Calculated properties

| formula | space group | system | measured | method | computed VBM–CBM gap [eV] |
|---|---|---|---|---|---|
| trigonal SrInGeH | P3m1, no. 156 | - | - | HSE06 | 0.93 |
| hexagonal Na<sub>3</sub>Ca<sub>3</sub>AsSb<sub>2</sub> | P-62m, no. 189 | - | - | DD-r2SCANH | 2.22 |
| rhombohedral In<sub>5</sub>Ga<sub>2</sub>Sb<sub>3</sub>As<sub>4</sub> | R3m, no. 160 | - | - | r2SCAN0 | 0.30 |
| trigonal ordered PbBe<sub>2</sub>S<sub>1.5</sub>Se<sub>1.5</sub> | P3m1, no. 156 | - | - | HISS+SOC | 0.00 |
| orthorhombic Ag<sub>2</sub>SOH<sub>2</sub> | Pmn2<sub>1</sub>, no. 31 | - | - | B3LYP | 2.25 |
| chalcopyrite MgSiSb<sub>2</sub> | - | - | - | DD-r2SCANH | 1.47 |
| trigonal GaPbIO<sub>6</sub> | P312, no. 149 | -0.5% isotropic strain within the (0001) plane | - | DD-r2SCANH | 4.12 |
| α-germanium(II) selenide | Pnma, no. 62 | -1% isotropic strain within the (001) plane | unstrained GeSe (Pnma): band gap = 1.13 eV (single crystal, room-temperature absorption) | r2SCAN+rVV10 | 1.03 |
| GaAlNP | Pmc21 | - | - | HSE06 | 1.10 |
| φ-AgIn2 | I4/mcm | -1.5% biaxial strain in the (110) plane | unstrained AgIn2 (C16, I4/mcm): band gap = 0 eV (a metal, no gap) | PBEsol | 0.00 |
| triclinic CsYIn<sub>2</sub>I<sub>4</sub>Br<sub>2</sub> | P1, no. 1 | - | - | mTASK | 3.67 |
| orthorhombic K<sub>2</sub>Pt<sub>3</sub>Se<sub>4</sub> | Fmmm, no. 69 | - | - | r2SCAN0 | 2.64 |
| monoclinic ordered In<sub>0.6</sub>Ga<sub>0.4</sub>P<sub>0.8</sub>Sb<sub>0.2</sub> | Cm, no. 8 | shear strain of +1.5% between the [100] and [010] directions | - | PBEsol | 0.40 |
| trigonal Ge<sub>5</sub>Sn | P-3m1, no. 164 | - | - | TASK | 0.00 |
| rhombohedral Nb<sub>2</sub>Fe<sub>3</sub>Sn<sub>2</sub> | R3m, no. 160 | - | - | LDA | 0.44 |
| tetragonal Ag2AuTlTiTe4 | P-42m, tetragonal | - | - | HSE12 | 1.85 |
| trigonal Al<sub>2</sub>BP<sub>2</sub>As | P3m1, no. 156 | -0.5% isotropic strain within the (0001) plane | - | PBEsol | 0.85 |
| Rb2CsNbO4 | I-42m | - | - | sX-LDA | 4.67 |
| trigonal Zn<sub>5</sub>CdTe<sub>6</sub> | P31m, no. 157 | - | - | HISS+SOC | 2.12 |
| cubic TaPtAl | F-43m, no. 216 | - | - | DD-r2SCANH | 1.01 |
| tetragonal Ga<sub>7</sub>PSb<sub>6</sub> | I-4m2, no. 119 | - | - | HSE06 | 0.77 |
| orthorhombic SrCaMgAsBi | Cmc2<sub>1</sub>, no. 36 | cell parameters taken from SrCaMgAsSb | - | DD-RSH-CAM | 1.35 |
| trigonal AgTlGeF<sub>6</sub> | P312, no. 149 | -4.5% isotropic strain within the (0001) plane | - | PBEsol | 2.65 |
| monoclinic ordered SnS<sub>0.4</sub>Te<sub>0.6</sub> | Cm, no. 8 | -1% isotropic strain within the (001) plane | - | HSE12s | 0.00 |